{"compound": "cubic boron arsenide", "system": "-1.5% biaxial strain in the (001) plane", "measured": "unstrained BAs (zincblende, F-43m): band gap 1.83 eV (single crystal, UV-Vis transmission)", "method": "GW (G0W0@PBE)", "calculated band gap [eV]": 1.57}
{"compound": "In2AlAs2Sb", "space_group": "I-4m2", "method": "DFT (PBEsol)", "calculated band gap [eV]": 0.00}
{"compound": "Y₂InN₃", "space_group": "#164", "system": "on the lattice of Sc2InN3", "method": "r2SCAN0", "calculated band gap [eV]": 3.12}
{"compound": "zinc-blende ZnO", "measured": "band gap 3.27 eV (zinc blende)", "method": "PBE+D3", "calculated band gap [eV]": 0.64}
{"compound": "vacancy-ordered double perovskite cesium hexachloroplatinate", "measured": "optical gap 2.16 eV (powder)", "method": "HSE06@PBE", "calculated band gap [eV]": 3.38}
{"compound": "defect chalcopyrite mercury gallium telluride", "space_group": "#82", "method": "HSE06@PBE", "calculated band gap [eV]": 1.43}
{"compound": "wurtzite aluminum nitride", "space_group": "#186", "system": "+4.5% biaxial strain in the (0001) plane, other dimensions held", "measured": "unstrained AlN (P63mc): band gap 6.0 eV (direct)", "method": "HSE06@PBE", "calculated band gap [eV]": 4.48}
{"compound": "sodium iodide", "space_group": "#225", "system": "at 0.5 GPa", "measured": "NaI (Fm-3m) at ambient pressure: band gap 5.86 eV", "method": "GW (G0W0@PBE)", "calculated band gap [eV]": 5.71}
{"compound": "ordered Ge₀.₅Si₀.₅O₂", "space_group": "#65", "method": "DFT (PBEsol)", "remark": "doubtful", "calculated band gap [eV]": 3.12}
{"compound": "In₂GaN₃", "space_group": "#164", "method": "HSE06@PBE", "calculated band gap [eV]": 1.44}
{"compound": "MoSiC₂", "space_group": "#186", "system": "on the lattice of ZrSiC2", "method": "r2SCAN meta-GGA", "calculated band gap [eV]": 0.00}
{"compound": "rock-salt barium sulfide", "system": "-1.5% biaxial strain in the (111) plane", "measured": "unstrained BaS (Fm-3m): optical gap 3.88 eV (at an unstated temperature)", "method": "GW (G0W0@PBE)", "calculated band gap [eV]": 3.39}
{"compound": "InAlPSb", "space_group": "#156", "method": "LAK", "remark": "doubtful: so small a gap may close between the k-points", "calculated band gap [eV]": 0.07}
{"compound": "magnesium oxide", "space_group": "#225", "system": "at 1.5 GPa", "measured": "MgO (rocksalt, Fm-3m) at ambient pressure: band gap 7.5 eV (direct)", "method": "HSE06@PBE", "calculated band gap [eV]": 6.57}
{"compound": "rhombohedral Al4C3", "space_group": "R-3m", "system": "+0.5% biaxial strain in the (0001) plane", "measured": "unstrained Al4C3 (R-3m): band gap 2.0 eV (approximate value)", "method": "DFT (PBE)", "calculated band gap [eV]": 1.33}
{"compound": "Cu2O", "space_group": "Pn-3m", "system": "at 16 GPa", "measured": "Cu2O (Pn-3m) at ambient pressure: band gap 2.17 eV (0 K, direct)", "method": "HSE06 hybrid DFT", "calculated band gap [eV]": 2.12}
{"compound": "ScInAlN₃", "space_group": "#156", "system": "+3% uniaxial strain along [0001], other dimensions held", "method": "GW (G0W0@PBEsol)", "calculated band gap [eV]": 2.73}
{"compound": "LiI", "space_group": "Fm-3m", "measured": "band gap 6.1 eV (NaCl structure)", "method": "GW (G0W0@PBEsol)", "calculated band gap [eV]": 5.92}
{"compound": "wurtzite gallium nitride", "space_group": "#186", "measured": "band gap 3.34 eV", "method": "r2SCAN+D3(BJ)", "calculated band gap [eV]": 2.38}
{"compound": "Hg4TeS3", "space_group": "P-43m", "method": "r2SCAN meta-GGA", "calculated band gap [eV]": 0.00}
{"compound": "antifluorite rubidium selenide", "method": "GW (G0W0@PBE)", "calculated band gap [eV]": 3.30}
{"compound": "B2 MgLa", "system": "+1% uniaxial strain along [001]", "measured": "unstrained MgLa (Pm-3m): band gap 0 eV (a metal, no gap)", "method": "DFT (PBE)", "calculated band gap [eV]": 0.00}
{"compound": "zinc-blende CdTe", "space_group": "F-43m", "system": "+2% biaxial strain in the (001) plane", "measured": "unstrained CdTe (zincblende, F-43m): band gap 1.49 eV (298 K, direct)", "method": "HSE06@PBE", "calculated band gap [eV]": 1.31}
{"compound": "boron nitride", "space_group": "#216", "measured": "band gap 6.4 eV (zincblende, 300 K)", "method": "HSE06 hybrid DFT", "calculated band gap [eV]": 5.95}